Simulation summary

PBE+D4 gives Al2PAs (space group R3m, No. 160) (remark: without LO-TO splitting) a highest phonon wavenumber at q = 0 (without LO–TO splitting) of 427 cm^-1. rev-vdW-DF2 gives GeBi3SbS7 (space group P3m1) an average volume per atom of 25 A^3/atom. r2SCAN+rVV10 predicts that WGeO4 (space group P213, No. 198) has an average volume per atom of 15 A^3/atom. DFT-r2SCAN predicts that BaSrZr2O6 (space group Imm2, No. 44) (remark: doubtful: it includes the strain energy of another functional's geometry) has a ΔE_f of -3.6 eV per atom. DFT-r2SCAN predicts that Ba3Al2Sn2 (space group Immm, No. 71) ((001) plane strained biaxially by +0.8%) has an average volume per atom of 36 A^3/atom. Experiment gives unstrained Ba3Al2Sn2 (Immm) a volume of 35.41 Å³/atom (diffraction). DFT-PBEsol gives Sc2TiBiO6 (space group R3, No. 146) ((11-20) plane strained biaxially by +0.8%) a highest spin magnetic moment among all atomic sites of 0.316 Bohr magnetons, an elastic strain energy of 0.826 meV/atom and a mean in-plane stress (negative in compression) of 1.576 GPa. SCAN gives Ta2HfN3 (space group P-6) a calculated energy gap of 0.0 eV. SevenNet-l3i5 (machine-learned potential) predicts that Sc6GaTe2 (space group P-62m, No. 189) has a bulk modulus K of 72 GPa. PET-OMat-S+D3(BJ) (machine-learned potential) predicts that BiSeBr (space group Pnma) has an average volume per atom of 29 A^3/atom. RPBE gives lithium niobite (LiNbO2) (space group P63/mmc, No. 194) ((0001) plane strained biaxially by +0.5%) a calculated energy gap of 1.6 eV. PET-OMat-S+D3(BJ) (machine-learned potential) predicts that CsRbSr2I6 (space group P4/mmm, No. 123) has a ΔE_f of -1.9 eV per atom. DFT-PBE gives Cu4SnSiO8 (space group P2/m) an a-axis length of 5.180 angstrom, a lattice parameter b of 2.934 angstrom, a unit-cell parameter c of 9.902 angstrom, a D_calc of 5.869 g/cm^3, a mean nearest-neighbour distance of 1.909 angstrom and a cell angle beta (conventional cell) of 95.92 °. DFT-PBE predicts that HfZrGe2Se8 (space group C222, No. 21) has a mean density of states in a window of roughly ±0.4 eV centred on E_F of 0.543 states/eV per atom. DFT-r2SCAN predicts that CuNi (space group P4/mmm, No. 123) has a magnetic moment of 0.3 μ_B/atom. PET-MAD-S 1.6 (machine-learned potential) predicts that high-temperature clinoenstatite (magnesium metasilicate) (space group C2/c, No. 15) has an average volume per atom of 11 A^3/atom. Measurements on MgSiO3 (Pbca) find a volume of 10.41 Å³/atom (diffraction). PW91 gives Hg2ZnTe3 (space group C2, No. 5) (remark: doubtful: the gap is so narrow that the bands may be inverted) a m_e* of 0.23 m₀. GFN1-xTB (tight binding) predicts that SnSi4C5 (space group P3m1, No. 156) ((0001) plane strained biaxially by -2.4%) has an elastic strain energy of 21.80 meV/atom and a mean in-plane stress (negative in compression) of -12.96 GPa. DFT-PBE gives In3Al2P5 (space group R3m, No. 160) ((0001) plane strained biaxially by +2.4%) a calculated energy gap of 1.1 eV. Experimentally, In3Al2P5 (alloy, P63mc) has a band gap of 2.23 eV (nanostructure, 300 K, photoluminescence). DFT-PBE gives Mg6ZnS7 (space group R-3m, No. 166) (+0.75% axial strain in the [0001] direction) a mean transverse normal strain of -0.156 %. PET-OMat-S (machine-learned potential) gives Ta2VC3 (space group P-3m1) a G_H of 188.2 GPa, a VRH Young's modulus of 466.2 GPa, an elastic modulus C11 of 536.6 GPa, an elastic modulus C12 of 174.8 GPa, an elastic modulus C13 of 186.9 GPa and an elastic modulus C33 of 508.9 GPa. DFT-PBE predicts that zinc-blende GaSb (space group F-43m) (+3% uniaxial strain along [110]) (remark: without LO-TO splitting) has a highest phonon wavenumber at q = 0 (without LO–TO splitting) of 209 cm^-1. Experimentally, GaSb (F-43m) has a highest zone-centre phonon of 226 cm⁻¹ (by Raman scattering, on a bulk sample). SevenNet-0 (machine-learned potential) gives Cu2GaScO4 (space group P-3m1) an elastic modulus C44 of 15.74 GPa. DFT-PBE gives InNbC2 (space group P63mc, No. 186) ((0001) plane strained biaxially by -4.5%) a calculated energy gap of 0.3 eV. DFT (LDA) predicts that Hf2NSe (space group Pmm2, No. 25) has an average volume per atom of 15 A^3/atom.